Calculated properties

formula  symmetry  system  method  remark  result  measured
As2Cu3Fr3  R-3m  C incorporated on the As sublattice (CAs), 1 in every 8 substituted  DFT-LDA  doubtful: it includes the strain energy of another functional's geometry  substitution energy E_sub 3.52 eV  -
Cd2Hg3Se2TeS2  Pm  -  HSE  -  theoretical Eg 0.27 eV  -
AgO8Pd6Y  Pm-3  neutral vacant O site (VO), pure-element reservoirs, 32-atom supercell  GGA-PBEsol  -  formation enthalpy 2.66 eV  -
Al3IrTa2  P6_3/mmc  neutral vacant Ir site (VIr), pure-element reservoirs, 36-atom supercell  vdW-DF3-opt2  doubtful: it includes the strain energy of another functional's geometry  formation enthalpy 3.18 eV  -
Ag2Te2Se  C2/m  (001) surface, 17.1 Å film  r²SCAN  -  electron work function 5.50 eV  -
tavorite FFeLiO4S  -  vanadium incorporated on the S sublattice, 1 in every 4 substituted  GGA-PBEsol  -  substitution energy E_sub -3.91 eV  -
tungsten diphosphide  C2/m  -  SOGGA  -  DOS within ~0.2 eV of EF 0.293 states/eV per atom  -
Nb2S8TaW  R3m  Se incorporated on the S sublattice (SeS) (site 5 of 8), 1 in every 24 substituted  r²SCAN  doubtful: it includes the strain energy of another functional's geometry  substitution energy E_sub 0.47 eV  -
Pb3Sn2Se5  -  (010) film, about 9 Å thick ({100} on the underlying cubic axes), with Mg for the outermost Sn  r²SCAN  -  IP 4.48 eV  -
Ta3NbCo8  Imm2  -  r²SCAN  -  magnetic moment per atom 1.12 μ_B/atom  -
ordered ScSe0.5S0.5  R3m  -  DFT-LDA  doubtful: it includes the strain energy of another functional's geometry  formation energy -1.97 eV per atom  -
magnesium metagermanate ilmenite  -  Zr incorporated on the Mg sublattice (ZrMg), 1 in every 8 substituted  LAK  -  theoretical widest DOS gap near the Fermi level EF 2.426 eV; theoretical electronic gap between occupied and empty levels 2.155 eV  undoped MgGeO3 (Pbca): optical gap 5.68 eV (polycrystal, 295 K, diffuse reflectance)